When cotunnite-type CaH2 (Pnma) (-0.8% biaxial strain in the (010) plane) is calculated with GGA-PBE, the static k value is 11.5. When 1T-HfS2 (+2% biaxial strain in the (0001) plane) is calculated with PBE+D3(BJ) (remark: without LO-TO splitting), the highest-frequency Γ mode without LO–TO splitting is 322 1/cm. Measurements on unstrained HfS2 (1T, P-3m1) find a highest zone-centre phonon of 340.2 cm⁻¹ (300 K, Raman scattering). We ran LDA on cubic Cu2S (Pn-3m) (-3% biaxial strain in the (001) plane) and found that its cell volume per atom is 18.7 Å³/atom. In experiments on unstrained Cu2S (P43212), the volume is 15.02 Å³/atom (diffraction). When trigonal ordered In0.125Ga0.875P (P3m1) is calculated with LDA, the mass density is 4.361 g/cm^3, the mean NN distance is 2.350 Å, the lattice parameter along the a axis is 3.838 Å, the unit cell dimension c is 25.39 Å and the average distance from the P site to its 4 nearest neighbors is 2.361 Å. When orthorhombic AgCu3Ni2Sn2 (Pmm2) (-0.75% uniaxial strain along [100]) is calculated with GGA-PBEsol, the cell volume per atom is 14.0 Å³/atom. When tetragonal Cl6Cs2NaSb (P4/mmm) (P4/mmm order with 67% unlike pairs) is calculated with HSEsol, the calculated energy band gap is 1.74 eV. When tetragonal BiCa2O6Ta (I4/m) is calculated with r²SCAN, the calculated E_g (direct) is 2.751 eV. We ran rigid-ion Morse (force field) on orthorhombic O6Sr2TiZr (Pmm2) (remark: doubtful) and found that its cell volume per atom is 13.3 Å³/atom. When monoclinic ordered Si2.5Ge0.5N4 (Cc) is calculated with r²SCAN, the hole effective mass (harmonic mean over directions) is 1.412 mₑ. We ran GGA-PBE on SiPb (P63mc) and found that its mass density is 6.311 g/cm^3, its mean NN distance is 2.715 Å, its lattice parameter along the a axis is 4.433 Å, its unit cell dimension c is 7.274 Å and its closest interatomic contact involving lead is 2.715 Å. When monoclinic CdS6Zn5 (Cm) (+1.6% biaxial strain in the (100) plane) is calculated with GGA-PBE, the strain energy per atom is 3.596 meV per atom and the mean biaxial stress (tension positive) is 1.805 GPa. When trigonal Au2CuGe3 (P-3m1) (on the lattice of Au2CuSn3) is calculated with GGA-PBEsol, the electronic DOS in a window of about ±0.4 eV centered on the Fermi energy is 0.442 states/eV per atom. We ran MACE-MPA-0 (machine-learned potential) on trigonal ordered Ge0.2Si0.8C (P3m1) and found that its formation energy is -0.13 eV atom⁻¹. We ran GGA-PBE on trigonal GeSi5 (P3m1) and found that its K_0 is 84 GPa. We ran GGA-PBE on rhombohedral GaInO4Zn (R3m) (+2.4% biaxial strain in the (0001) plane, other dimensions held) and found that its calculated E_g (direct) is 0.986 eV. Experiment gives unstrained GaInO4Zn (R-3m) a band gap of 3.27 eV (powder, optical gap). When a sheet of Hf2TiS6 is calculated with HSE, the calculated E_g (direct) is 1.401 eV.